DFT (r2SCAN) predicts that Ag$_2$AuZn$_5$ in I4/mmm has a heat of formation of -0.09 eV atom⁻¹.

DFT (r2SCAN) predicts that UMnB$_4$ in Pbam has a heat of formation of -0.56 eV atom⁻¹.

r2SCAN+rVV10 predicts that Rb$_2$PdCl$_4$ in P4/mmm has a heat of formation of -1.67 eV atom⁻¹.

DFT (r2SCAN) predicts that Fr$_2$GeF$_6$ in P$\bar{3}$m1 has a heat of formation of -2.97 eV atom⁻¹.

r2SCAN+U+rVV10 gives CsMnSeBr6 in P1 a heat of formation of -0.89 eV atom⁻¹.

DFT (r2SCAN) predicts that Cu3Au8Al2 in C2/m has a heat of formation of -0.13 eV atom⁻¹.

DFT (r2SCAN) predicts that FePd$_3$ in P6$_3$/mmc has a heat of formation of -0.15 eV atom⁻¹. In the lab, FePd3 (Pm-3m) shows a formation enthalpy of -63.99 kJ/mol (high-temperature direct synthesis calorimetry).

DFT (r2SCAN) predicts that LaAg$_2$Zn$_2$ in I4/mmm has a heat of formation of -0.23 eV atom⁻¹.

DFT (r2SCAN) predicts that Tl$_4$LaNp$_3$O$_{12}$ in Im$\bar{3}$m has a heat of formation of -2.54 eV atom⁻¹.

r2SCAN+U predicts that Cr$_3$Sb(PO$_4$)$_4$ in Pm has a heat of formation of -2.29 eV atom⁻¹.

DFT (r2SCAN) predicts that Y$_3$Ir$_5$B$_2$ in P4/mbm has a heat of formation of -0.79 eV atom⁻¹.

DFT (r2SCAN) gives Pr3Ir4Ge13 in Pm-3n a heat of formation of -0.49 eV atom⁻¹.

r2SCAN+rVV10 predicts that KSnSbTe$_3$ in P2$_1$/m has a heat of formation of -0.48 eV atom⁻¹.

r2SCAN+rVV10 gives C$_{18}$H$_{16}$N$_2$O$_6$ in P$\bar{1}$ a heat of formation of -0.31 eV atom⁻¹.

DFT (r2SCAN) predicts that V$_{12}$Pt$_3$Al in Pmmm has a heat of formation of -0.43 eV atom⁻¹.

DFT (r2SCAN) predicts that Ba$_7$Sc$_6$Al$_2$O$_{19}$ in P6$_3$/mmc has a heat of formation of -3.44 eV atom⁻¹.

DFT (r2SCAN) predicts that BaCa2Au3 in Cmmm has a heat of formation of -0.76 eV atom⁻¹.

DFT (r2SCAN) gives MgAg$_7$Zn$_4$ in P$\bar{1}$ a heat of formation of -0.06 eV atom⁻¹.

DFT (r2SCAN) gives Ag3GeF6 in Pnnm a heat of formation of -1.75 eV atom⁻¹.

DFT (r2SCAN) predicts that CaCoNiGe$_2$ in I$\bar{4}$m2 has a heat of formation of -0.49 eV atom⁻¹.

DFT (r2SCAN) gives La$_2$Co$_5$AlB$_2$ in P4/mbm a heat of formation of -0.11 eV atom⁻¹.

DFT (r2SCAN) predicts that Pd$_2$ZrO$_6$ in P$\bar{3}$1m has a heat of formation of -1.49 eV atom⁻¹.

DFT (r2SCAN) predicts that Ca$_2$Au$_3$Ga in Cm has a heat of formation of -0.77 eV atom⁻¹.

r2SCAN+U gives KIn$_2$CrF$_6$ in Pnnm a heat of formation of -2.59 eV atom⁻¹.

r2SCAN+rVV10 gives CaHgAl$_2$Br$_8$ in R$\bar{3}$ a heat of formation of -1.37 eV atom⁻¹.

DFT (r2SCAN) predicts that Sc4RuIr3 in I4/mmm has a heat of formation of -1.02 eV atom⁻¹.

DFT (r2SCAN) predicts that Sc$_6$CrGa$_2$ in P$\bar{6}$2m has a heat of formation of -0.31 eV atom⁻¹.

DFT (r2SCAN) predicts that La$_3$Al$_4$Ge$_2$ in C2/m has a heat of formation of -0.71 eV atom⁻¹.

r2SCAN+rVV10 gives KLuMgTe$_3$ in Cmcm a heat of formation of -1.36 eV atom⁻¹.

r2SCAN+U gives Bi₂NiRuO₈ in Cmmm, no. 65 a heat of formation of -1.10 eV atom⁻¹.

DFT (r2SCAN) gives Ni$_8$RuSe$_8$ in Fm$\bar{3}$m a heat of formation of -0.35 eV atom⁻¹.

DFT (r2SCAN) gives B82-Zr$_2$Al a heat of formation of -0.39 eV atom⁻¹.